Simulation summary

formula; space group; system; theory; atomic volume [Å³ per atom]; expt.
NbO4Y; P2_1/c; -; DFT-PBEsol; 13.0; NbO4Y (C2/c): volume = 12.22 Å³/atom (diffraction)
In2GaAl5N8; P3m1; -1.6% biaxial strain in the (0001) plane; PET-MAD-S 1.6 (machine-learned potential); 11.5; -
Al8LuMn4; I4/mmm; at 4 GPa; SevenNet-l3i5 (machine-learned potential); 14.3; -
O3ScY; R-3c; -; MACE-MPA-0 (machine-learned potential); 12.8; -
CoPZr; F-43m; -; DFT-PBE; 15.4; -
ordered Hf0.8Zr0.2Se2; P-3m1; -1.6% biaxial strain in the (0001) plane; rev-vdW-DF2; 24.5; -
ordered Mg0.5Cd0.25Hg0.25Te; Cm; +2% biaxial strain in the (010) plane; revPBE+D3(BJ); 34.0; -
Ge3Si5; Amm2; -2.4% uniaxial strain along [010]; DFT-r2SCAN; 20.8; -
AsCNb2 MAX phase; P6_3/mmc; +1.5% biaxial strain in the (0001) plane; MACE-MPA-0 (machine-learned potential); 14.8; -
Ru3Co2NiAl6; Cmmm; -; DFT-PBEsol; 12.4; -
Hf3Pt; P6_3/mmc; at 10 GPa; DFT-PBE; 18.7; -
SnGe; P3m1; -1.2% uniaxial strain along [0001]; GFN1-xTB (tight binding); 28.5; -